Simulation summary

- Te₂Se [#160], ε_biax = +1.2% in the (0001) plane: HSE06+D3(BJ) calculated E_g^dir 0.889 eV
- ordered Ba₀.₇₅Sr₀.₂₅O [#221], +3% shear, axes [110] and [001]: MGGAC calculated E_g^dir 2.628 eV
- HgAg₂Br₂I₂ [#1], ε_biax = +1.5% in the (010) plane: GGA-PBEsol calculated E_g^dir 1.076 eV
- GaIn₅P₅As [#156], ε_biax = +2% in the (112̄0) plane: HSE06 calculated E_g^dir 0.651 eV
- ordered Ge₀.₅Si₀.₅SSe [#5]: HSE06 calculated E_g^dir 2.926 eV, hole effective mass m_h* harmonically averaged over directions 1.239 m0
- Ca5MgSSe5 [Cm]: GW (G₀W₀@r2SCAN) calculated E_g^dir 4.501 eV
- ordered Cd₀.₇₅Zn₀.₂₅S [#156]: HSE06 calculated E_g^dir 2.329 eV
- AgCa₂LiBr₆ [#146], +4.5% uniaxial deformation along [11̄00], cell otherwise fixed: GLLB-SC calculated E_g^dir 5.584 eV
- rock-salt MgSe [#225], +2.4% uniaxial deformation along [001], cell otherwise fixed: r²SCAN calculated E_g^dir 3.203 eV [lab value: unstrained MgSe (zinc blende, F-43m): band gap = 4.05 eV (300 K)]
- Ba₃Na₃P₂Sb [#189]: HSE06 calculated E_g^dir 1.585 eV, hole effective mass m_h* harmonically averaged over directions 0.372 m0
- ordered RbAu₃Se₁.₅S₀.₅ [#8]: HSE06 calculated E_g^dir 2.186 eV
- Tl₃H₂F [#139]: evGW0@r2SCAN calculated E_g^dir 1.716 eV
- MgBa₂O₃ [#71]: DD-r2SCANH calculated E_g^dir 4.330 eV
- PtZrHfS₆ [#156], ε_biax = +0.75% in the (0001) plane: mBEEF calculated E_g^dir 1.557 eV
- wurtzite MgTe: PBEsol+D3(BJ) calculated E_g^dir 2.617 eV [lab value: band gap = 3.49 eV (β, wurtzite, direct)]
- AuCaSrP [#216]: HISS+SOC calculated E_g^dir 0.778 eV
- Sc₃BiS₂Te₄ [#160]: r2SCAN+D3(BJ) calculated E_g^dir 1.262 eV
- ZrY₂MgN₄ [#121], fixed MgIn₂ZrN₄ cell: mBEEF calculated E_g^dir 2.817 eV
- Sr₄GeS₅ [#79], at 4 GPa: HSE12s calculated E_g^dir 3.268 eV
- AuK₅Cl₄ [#12]: evGW@r2SCAN calculated E_g^dir 6.662 eV
- In₂S₂Se [#44]: mBJ calculated E_g^dir 1.276 eV
- LaYO3 [P3m1], -0.75% biaxial strain in the (0001) plane: TASK calculated E_g^dir 5.876 eV
- β-Mo₂HfO₈, +2% (001) biaxial strain, out-of-plane dimension fixed: DD-r2SCANH+SOC calculated E_g^dir 5.403 eV
- BiSeBr [#160]: HSE06+D3(BJ) calculated E_g^dir 1.834 eV [lab value: BiSeBr (Pnma): smallest direct gap = 1.54 eV (film, room-temperature photoluminescence peak)]